DFT results

## Se₄Sn₃ in No. 55, temperature: 300
Boltzmann equation in r2SCAN+rVV10 results
remark: without scattering by electrons
mean lattice thermal conductivity at 300 K by the Boltzmann equation in r2SCAN: 1.11 W/(m K)
lattice thermal conductivity in its worst direction at 300 K by the Boltzmann equation in r2SCAN: 0.73 W/(m K)
ratio of the best direction's lattice thermal conductivity to the worst's at 300 K by the Boltzmann equation in r2SCAN: 2.50

## BeS₄Zn₃ in No. 121, temperature: 300
Boltzmann equation in r2SCAN results
mean lattice thermal conductivity at 300 K by the Boltzmann equation in r2SCAN: 18.77 W/(m K)
lattice thermal conductivity in r2SCAN at 300 K in the worst direction: 18.4 W/(m K)
ratio of the best direction's lattice thermal conductivity to the worst's at 300 K by the Boltzmann equation in r2SCAN: 1.06
mean width of the phonons, as a share of their frequency, at 300 K by the Boltzmann equation in r2SCAN: 0.74 %
share of the lattice thermal conductivity that is tunnelling between modes at 300 K by the Boltzmann equation in r2SCAN: 0.55 %

## orthorhombic magnesium silicon nitride, temperature: 300
Boltzmann equation in r2SCAN results
mean lattice thermal conductivity at 300 K by the Boltzmann equation in r2SCAN: 58.26 W/(m K)
lattice thermal conductivity in its worst direction at 300 K by the Boltzmann equation in r2SCAN: 53.57 W/(m K)
ratio of the best direction's lattice thermal conductivity to the worst's at 300 K by the Boltzmann equation in r2SCAN: 1.14
mean width of the phonons, as a share of their frequency, at 300 K by the Boltzmann equation in r2SCAN: 0.41 %
share of the lattice thermal conductivity that is tunnelling between modes at 300 K by the Boltzmann equation in r2SCAN: 0.53 %
lab value: thermal conductivity = 23 W/(m K) (polycrystal, 300 K)

## ordered SrSe₀.₇₅S₀.₂₅ in No. 221, temperature: 300, grain: 20
Boltzmann equation in r2SCAN+rVV10 results
mean lattice thermal conductivity at 300 K by the Boltzmann equation in r2SCAN: 9.89 W/(m K)
lattice thermal conductivity in its worst direction at 300 K by the Boltzmann equation in r2SCAN: 9.89 W/(m K)
ratio of the best direction's lattice thermal conductivity to the worst's at 300 K by the Boltzmann equation in r2SCAN: 1.00
mean width of the phonons, as a share of their frequency, at 300 K by the Boltzmann equation in r2SCAN: 1.10 %
share of the lattice thermal conductivity that is tunnelling between modes at 300 K by the Boltzmann equation in r2SCAN: 2.00 %
mean lattice thermal conductivity in r2SCAN with dispersion forces at 300 K in grains of 20 nm: 3.28 W/(m K)